Calculated properties

Cs2AgInCl4F2 (space group I4/mmm, #139) by DFT-r2SCAN → calculated energy band gap 1.97 eV
YAlN2 (space group P3m1, #156), (11-20) slab, 3.4-Å-thick slab by PBE0@PBE → calculated energy band gap 3.33 eV
Al2PAs (space group R3m, #160), (11-20) slab, 9.9-Å-thick slab by revPBE+D3(BJ) → calculated energy band gap 0.95 eV
Pt2SeS3, sheet by DFT-PBEsol → calculated energy band gap 1.53 eV
PtPd2 (space group I4/mmm, #139) by DFT-PBEsol → calculated energy band gap 0.00 eV
Sn3GeSi2N8 (space group Pm) by DFT-PBEsol → calculated energy band gap 1.18 eV
WMoS2Se2 (space group Cm, #8) by optB88-vdW → calculated energy band gap 0.88 eV; vs experiment: WMoS2Se2 (alloy, P63/mmc): optical gap 1.74 eV (nanostructure, UV-Vis absorbance)
2H-Ge, (10-10) slab, 10.4 Å thick hydrogen-passivated film by DFT-HSE06 → calculated energy band gap 1.35 eV
SnSiGe2S4Se4 (space group Pm, #6) by optB88-vdW → calculated energy band gap 0.00 eV
α-quartz SiO2 (space group P3221), (0001) surface, 7.4 Å film by DFT-r2SCAN → calculated energy band gap 4.00 eV; vs experiment: bulk SiO2 (α-quartz, P3121): band gap 8.9 eV
Cs2AgInCl6 double perovskite (space group Fm-3m) by r2SCAN+D3(BJ) → calculated energy band gap 1.57 eV
In2AlGaO6 (space group R3, #146) by DFT-PBEsol → calculated energy band gap 1.91 eV
HfTaSe4 (space group C2/m) by optB88-vdW → calculated energy band gap 0.00 eV
B19 TiPt, (100) slab, 11.4-Å-thick slab by DFT-PBEsol → calculated energy band gap 0.00 eV
4H-SiC (space group P6_3mc, #186), (10-10) slab, 5.3 Å thick hydrogen-passivated film by HSE06@PBE → calculated energy band gap 4.21 eV; vs experiment: bulk SiC (4H, P63mc): band gap 3.27 eV (298 K)
zincblende SiGe (space group F-43m, #216), (110) slab, 7.8 Å thick hydrogen-passivated film by PBE0@PBE → calculated energy band gap 2.49 eV; vs experiment: Si0.5Ge0.5 (alloy, amorphous): optical gap 1.43 eV (film, hydrogenated a-Si,Ge:H, about 50 at.% Ge, magnetron sputtered, Tauc plot)